Simulation summary

LiGePS [Pca2_1] / r2SCAN / average volume per atom: 20.4 Å³ per atom
Ca2MnTeO6 [R-3] / r²SCAN+U / average volume per atom: 12.3 Å³ per atom
BaLaCo2O6 [P4/nmm] / r2SCAN / average volume per atom: 11.7 Å³ per atom
Li2PrZnSb2 [P3m1] / r²SCAN+rVV10 / average volume per atom: 22.0 Å³ per atom
BaLa2PtO5 [P4/mbm] / r2SCAN / average volume per atom: 15.8 Å³ per atom; vs experiment: volume = 15.73 Å³/atom (diffraction)
NaScGe2O6 pyroxene / r2SCAN / average volume per atom: 12.4 Å³ per atom; vs experiment: volume = 12.38 Å³/atom (293 K, diffraction)
GdPtCu3Be [P-6m2] / r2SCAN / average volume per atom: 15.0 Å³ per atom
Ca2BiO4 [Pbam] / r2SCAN / average volume per atom: 14.3 Å³ per atom
TiV2Si3 [P6_3/mmc] / r2SCAN / average volume per atom: 14.1 Å³ per atom
K2NiBr6 [P4/mnc] / r²SCAN+rVV10 / average volume per atom: 27.9 Å³ per atom
Bi2Ge5Te8 [P-3m1] / r²SCAN+rVV10 / average volume per atom: 29.1 Å³ per atom
SrBe2(PO4)2 [P-3] / r2SCAN / average volume per atom: 11.9 Å³ per atom